How well do first-principles methods describe CH5NaO6P2 (P21/c)?

Volume: experiment: 10.54 Å³/atom (293 K, diffraction) | calculated: r²SCAN+rVV10 10.02 Å³/atom